With PBEsol, we obtain for trigonal CaSn2AsBi (P3m1) a mass per unit volume of 6.215 g cm⁻³, an average nearest-neighbour interatomic distance of 2.967 Å, a unit-cell parameter a of 5.148 Å, a length of lattice vector c of 6.535 Å and a mean radius of the first coordination shell around the tin site of 3.119 Å.
With PBE+D3(BJ), we obtain for orthorhombic LiNb2O5 (Pmmn) a mass per unit volume of 4.611 g cm⁻³, an average nearest-neighbour interatomic distance of 1.913 Å, a unit-cell parameter a of 4.062 Å, a cell length b of 12.15 Å, a length of lattice vector c of 3.981 Å and a mean radius of the first coordination shell around the niobium site of 1.798 Å.
Calculations on tetragonal Fe2PdNi (P4/mmm) with PBEsol yield a mass per unit volume of 9.376 g cm⁻³, an average nearest-neighbour interatomic distance of 2.490 Å, a unit-cell parameter a of 3.035 Å, a length of lattice vector c of 15.97 Å and an average nearest-neighbor distance at the 14-coordinate Pd site of 2.745 Å.
With PBEsol, we obtain for PbLa2ZrO6 (I-42m) a mass per unit volume of 6.850 g cm⁻³, an average nearest-neighbour interatomic distance of 2.262 Å, a unit-cell parameter a of 5.868 Å, a length of lattice vector c of 9.465 Å and an average nearest-neighbor distance at the 6-coordinate La site of 2.354 Å.
With PBE, we obtain for ferrite (Fe) ((001)-plane biaxial strain: +3%) a mass per unit volume of 7.947 g cm⁻³, an average nearest-neighbour interatomic distance of 2.477 Å, a shortest bond length from Fe to its first coordination sphere of 2.477 Å, a longest center-to-vertex distance in the Fe coordination polyhedron of 2.477 Å and a lattice strain perpendicular to the (001) planes of -2.803 %. Experiment gives unstrained Fe (bcc, Im-3m) a density of 7.9 g/cm³ (298 K).
With PBEsol, we obtain for tetragonal Sn2FeNbO6 (P4/mmm) (remark: doubtful) a mass per unit volume of 6.588 g cm⁻³.
Calculations on tetragonal La2RuGaO6 (I4/m) with PBEsol yield a mass per unit volume of 7.604 g cm⁻³, an average nearest-neighbour interatomic distance of 2.062 Å, a unit-cell parameter a of 5.476 Å, a length of lattice vector c of 7.932 Å and an average nearest-neighbor distance at the 6-coordinate Ga site of 1.958 Å.
Calculations on PbSi4CGe4 (Imm2) with r2SCAN yield a mass per unit volume of 5.017 g cm⁻³, an average nearest-neighbour interatomic distance of 2.313 Å, a unit-cell parameter a of 3.778 Å, a cell length b of 3.915 Å, a length of lattice vector c of 27.84 Å and an average nearest-neighbor distance at the 2-coordinate Pb site of 2.371 Å.
Calculations on low cristobalite (SiO2) with PBEsol (remark: doubtful) yield a mass per unit volume of 2.275 g cm⁻³, a unit-cell parameter a of 5.015 Å and a length of lattice vector c of 6.976 Å. In experiments on it, the density is 2.26 g/cm³ (cristobalite, X-ray density, phase in fly ash sintered at 1200 C, X-ray diffraction) and a = 4.978, c = 6.948 Å (diffraction).
With PBE, we obtain for BiAlO3 (R-3) a mass per unit volume of 5.888 g cm⁻³, an average nearest-neighbour interatomic distance of 1.955 Å, a unit-cell parameter a of 5.045 Å, a length of lattice vector c of 21.80 Å and an average nearest-neighbor distance at the 6-coordinate Bi site of 2.725 Å. When BiAlO3 (perovskite, R3c) is measured, the density is 8.201 g/cm³ (from unit-cell volume).
Calculations on D019 Ni3Al with PBEsol yield a mass per unit volume of 7.723 g cm⁻³, an average nearest-neighbour interatomic distance of 2.472 Å, a unit-cell parameter a of 5.005 Å, a length of lattice vector c of 4.025 Å and an average nearest-neighbor distance at the 12-coordinate Al site of 2.496 Å. In experiments on Ni3Al (Pm-3m), the density is 7.5 g/cm³.
Calculations on KBiHf2O6 (Amm2) with PBE yield a mass per unit volume of 8.083 g cm⁻³, an average nearest-neighbour interatomic distance of 2.146 Å, a unit-cell parameter a of 8.303 Å, a cell length b of 5.812 Å, a length of lattice vector c of 5.969 Å and a mean radius of the first coordination shell around the bismuth site of 2.182 Å.
Calculations on tetragonal Sr2HfSnO6 (P4/mmm) with PBEsol yield a mass per unit volume of 6.945 g cm⁻³, an average nearest-neighbour interatomic distance of 2.201 Å, a unit-cell parameter a of 4.091 Å, a length of lattice vector c of 8.123 Å and an average nearest-neighbor distance at the 6-coordinate Sn site of 2.037 Å.
Calculations on InGaS2 (P63mc) with PBE+D3(BJ) yield a mass per unit volume of 4.332 g cm⁻³, an average nearest-neighbour interatomic distance of 2.445 Å, a unit-cell parameter a of 3.727 Å, a length of lattice vector c of 15.84 Å and an average nearest-neighbor distance at the 3-coordinate S site of 2.445 Å.
Calculations on trigonal In4Ga2P3Sb3 (P3m1) with PBEsol yield a mass per unit volume of 5.245 g cm⁻³, an average nearest-neighbour interatomic distance of 2.560 Å, a unit-cell parameter a of 4.285 Å, a length of lattice vector c of 21.05 Å and an average nearest-neighbor distance at the 4-coordinate Ga site of 2.599 Å.
With PBE, we obtain for SnO2 (C2221) a mass per unit volume of 3.546 g cm⁻³, an average nearest-neighbour interatomic distance of 1.951 Å, a unit-cell parameter a of 5.743 Å, a cell length b of 10.05 Å, a length of lattice vector c of 9.786 Å and an average nearest-neighbor distance at the 4-coordinate Sn site of 1.960 Å. Experimentally, SnO2 (tetragonal, hexagonal or orthorhombic) has a density of 6.95 g/cm³.
With r2SCAN, we obtain for monoclinic ZrSiC2 (Pm) a mass per unit volume of 4.712 g cm⁻³, an average nearest-neighbour interatomic distance of 1.970 Å, a unit-cell parameter a of 5.571 Å, a cell length b of 3.292 Å, a length of lattice vector c of 13.91 Å and a lattice angle β of the conventional cell of 98.12 °.
Calculations on hcp Rh (P63/mmc) with PBE yield a mass per unit volume of 12.12 g cm⁻³, an average nearest-neighbour interatomic distance of 2.699 Å, a unit-cell parameter a of 2.725 Å, a length of lattice vector c of 4.386 Å and an average nearest-neighbor distance at the 12-coordinate Rh site of 2.712 Å. As measured, Rh (cubic, Fm-3m) has a density of 12.4 g/cm³.
With PBE, we obtain for trigonal CsTlI2 (P-3m1) a mass per unit volume of 4.675 g cm⁻³, an average nearest-neighbour interatomic distance of 3.685 Å, a unit-cell parameter a of 5.185 Å, a length of lattice vector c of 9.019 Å and an average nearest-neighbor distance at the 6-coordinate I site of 3.752 Å.
Calculations on trigonal Hf3Ta3Al6C10 (P-3m1) with PBEsol yield a mass per unit volume of 8.992 g cm⁻³, an average nearest-neighbour interatomic distance of 2.101 Å, a unit-cell parameter a of 3.283 Å, a length of lattice vector c of 26.91 Å and an average nearest-neighbor distance at the 6-coordinate Ta site of 2.291 Å.
With PBEsol, we obtain for rhombohedral Na2SnMoO6 (R-3) a mass per unit volume of 5.056 g cm⁻³, an average nearest-neighbour interatomic distance of 2.012 Å, a unit-cell parameter a of 5.481 Å, a length of lattice vector c of 13.51 Å and an average nearest-neighbor distance at the 6-coordinate Mo site of 1.909 Å.
With PBE, we obtain for HTT La2NiO4 a mass per unit volume of 7.050 g cm⁻³, an average nearest-neighbour interatomic distance of 2.154 Å, a unit-cell parameter a of 3.831 Å, a length of lattice vector c of 12.86 Å and an average nearest-neighbor distance at the 6-coordinate Ni site of 2.052 Å. Experimentally, it has a = 3.87, c = 12.62 Å (K2NiF4 type, powder diffraction). Experimentally, La2NiO4 (Fmmm) has a density of 7.02 g/cm³ (powder, 298 K, from literature cell parameters, X-ray density).
Calculations on monoclinic AlNbAs2Cl2 (P2/m) with r²SCAN+D3(BJ) yield a mass per unit volume of 4.549 g cm⁻³, an average nearest-neighbour interatomic distance of 2.523 Å, a unit-cell parameter a of 6.198 Å, a cell length b of 3.018 Å, a length of lattice vector c of 6.693 Å and a lattice angle β of the conventional cell of 96.77 °.
With PBE, we obtain for rhombohedral MgRuO3 (R-3) a mass per unit volume of 5.346 g cm⁻³, an average nearest-neighbour interatomic distance of 2.022 Å, a unit-cell parameter a of 5.105 Å, a length of lattice vector c of 14.31 Å and an average nearest-neighbor distance at the 6-coordinate Ru site of 2.024 Å.